Calculated properties

Eliashberg theory (on r²SCAN's linear response, with PBEsol's spin-orbit correction) run on Hf3Si (space group Pm-3n), spin-orbit: if heavy finished: superconducting transition temperature from isotropic Eliashberg theory = 8.7 K, anisotropic Eliashberg Tc with the r2SCAN functional (incl. SOC correction, if any) = 9.3 K, λ_ep = 1.06, α²F-weighted log-average phonon energy from r2SCAN, including any correction for SOC = 11.5 meV, r2SCAN electronic specific heat coefficient γ, including any spin-orbit correction = 20.85 mJ/(mol K²), clean-limit London penetration depth (r2SCAN, with any spin-orbit correction) = 68 nm
isotropic Eliashberg theory in r²SCAN run on AgAuZn2 (space group Fm-3m) finished: superconducting transition temperature from isotropic Eliashberg theory = 0.3 K
isotropic Eliashberg theory in r²SCAN run on V5B6 (space group Cmmm) finished: superconducting transition temperature from isotropic Eliashberg theory = 0.0 K
isotropic Eliashberg theory in PBEsol run on Na5C4S2 (space group Cmcm) finished: superconducting transition temperature from isotropic Eliashberg theory = 2.1 K
isotropic Eliashberg theory in r²SCAN run on AlTi2Nb2N5 (space group I4/mmm), spin-orbit: if heavy finished: superconducting transition temperature from isotropic Eliashberg theory = 16.7 K
isotropic Eliashberg theory in r²SCAN run on CuBe (space group P213), spin-orbit: if heavy finished: superconducting transition temperature from isotropic Eliashberg theory = 5.7 K
Eliashberg theory (on r²SCAN's linear response, with PBEsol's spin-orbit correction) run on HfTi4N5 (space group I4/m), spin-orbit: if heavy finished: superconducting transition temperature from isotropic Eliashberg theory = 13.5 K, anisotropic Eliashberg Tc with the r2SCAN functional (incl. SOC correction, if any) = 14.0 K, λ_ep = 0.83, α²F-weighted log-average phonon energy from r2SCAN, including any correction for SOC = 29.8 meV, r2SCAN electronic specific heat coefficient γ, including any spin-orbit correction = 18.49 mJ/(mol K²), clean-limit London penetration depth (r2SCAN, with any spin-orbit correction) = 38 nm
isotropic Eliashberg theory in r²SCAN run on HfTa2Nb4 (space group I4/mmm) finished: superconducting transition temperature from isotropic Eliashberg theory = 16.7 K
isotropic Eliashberg theory in r²SCAN run on fcc Cu finished: superconducting transition temperature from isotropic Eliashberg theory = 0.0 K
isotropic Eliashberg theory in r²SCAN run on ScCoB4 (space group Cmmm), spin-orbit: if heavy finished: superconducting transition temperature from isotropic Eliashberg theory = 0.0 K
isotropic Eliashberg theory in r²SCAN run on Zr3TiN4 (space group C2/m) finished: superconducting transition temperature from isotropic Eliashberg theory = 12.6 K
isotropic Eliashberg theory in r²SCAN run on Mo4TcSi3 (space group I4/mcm), spin-orbit: if heavy finished: superconducting transition temperature from isotropic Eliashberg theory = 6.1 K
isotropic Eliashberg theory in r²SCAN run on Mg3B4O (space group R-3m), spin-orbit: if heavy finished: superconducting transition temperature from isotropic Eliashberg theory = 14.8 K
isotropic Eliashberg theory in r²SCAN run on Sc8O7 (space group Fm-3m), spin-orbit: if heavy finished: superconducting transition temperature from isotropic Eliashberg theory = 31.3 K
isotropic Eliashberg theory in r²SCAN run on Sc6S5 (space group C2/m) finished: superconducting transition temperature from isotropic Eliashberg theory = 0.1 K
isotropic Eliashberg theory in r²SCAN run on Pd12P2H5 (space group Pmm2), spin-orbit: if heavy finished: superconducting transition temperature from isotropic Eliashberg theory = 9.4 K
isotropic Eliashberg theory in r²SCAN run on BaZnGa (space group P6/mmm), spin-orbit: if heavy finished: superconducting transition temperature from isotropic Eliashberg theory = 1.0 K
isotropic Eliashberg theory in r²SCAN run on La4S2Br3 (space group P-3m1) finished: superconducting transition temperature from isotropic Eliashberg theory = 1.1 K
isotropic Eliashberg theory in PBEsol run on Ca4ZnSi7 (space group P-6m2) finished: superconducting transition temperature from isotropic Eliashberg theory = 6.0 K
Eliashberg theory (on r²SCAN's linear response, with PBEsol's spin-orbit correction) run on InTe (space group Fm-3m), spin-orbit: if heavy finished: superconducting transition temperature from isotropic Eliashberg theory = 3.5 K, anisotropic Eliashberg Tc with the r2SCAN functional (incl. SOC correction, if any) = 3.6 K, λ_ep = 0.81, α²F-weighted log-average phonon energy from r2SCAN, including any correction for SOC = 8.2 meV, r2SCAN electronic specific heat coefficient γ, including any spin-orbit correction = 3.77 mJ/(mol K²), clean-limit London penetration depth (r2SCAN, with any spin-orbit correction) = 40 nm; vs lab value: superconducting temperature = 3.51 K (by magnetisation, on a polycrystal), electron–phonon coupling constant = 0.78 (polycrystal, by McMillan's formula, McMillan equation from Tc and calorimetric Debye temperature)
Eliashberg theory (on r²SCAN's linear response, with PBEsol's spin-orbit correction) run on Hf2TiN3 (space group I4/mmm), spin-orbit: if heavy finished: superconducting transition temperature from isotropic Eliashberg theory = 13.5 K, anisotropic Eliashberg Tc with the r2SCAN functional (incl. SOC correction, if any) = 17.4 K, λ_ep = 1.05, α²F-weighted log-average phonon energy from r2SCAN, including any correction for SOC = 18.7 meV, r2SCAN electronic specific heat coefficient γ, including any spin-orbit correction = 9.83 mJ/(mol K²), clean-limit London penetration depth (r2SCAN, with any spin-orbit correction) = 41 nm
isotropic Eliashberg theory in r²SCAN run on CuBe2 (space group I4/mmm), spin-orbit: if heavy finished: superconducting transition temperature from isotropic Eliashberg theory = 0.0 K
isotropic Eliashberg theory in r²SCAN run on YSc7O7 (space group F-43m), spin-orbit: if heavy finished: superconducting transition temperature from isotropic Eliashberg theory = 13.7 K
Eliashberg theory (on r²SCAN's linear response, with PBEsol's spin-orbit correction) run on Ta9W (space group P4/mmm), spin-orbit: if heavy finished: superconducting transition temperature from isotropic Eliashberg theory = 6.7 K, anisotropic Eliashberg Tc with the r2SCAN functional (incl. SOC correction, if any) = 6.9 K, λ_ep = 0.89, α²F-weighted log-average phonon energy from r2SCAN, including any correction for SOC = 12.5 meV, r2SCAN electronic specific heat coefficient γ, including any spin-orbit correction = 52.07 mJ/(mol K²), clean-limit London penetration depth (r2SCAN, with any spin-orbit correction) = 36 nm